Simulation summary

LaPd$_{4}$Y in F$\bar{4}$3m, #216 was studied in r2SCAN meta-GGA, where its volume equals 19.4 Å³ per atom. BaAg2O2 in I41/amd was studied in HSEsol, where its volume equals 18.0 Å³ per atom. Within r2SCAN meta-GGA, CaF$_{3}$Rb in Pnma, #62 is found to have a volume of 17.5 Å³ per atom. When CaF3Rb (Pm-3m) is measured, the volume is 17.56 Å³/atom (diffraction). Within r2SCAN+rVV10, AlC$_{2}$Zr$_{3}$ MAX phase in P6$_{3}$/mmc, #194 is found to have a volume of 15.9 Å³ per atom.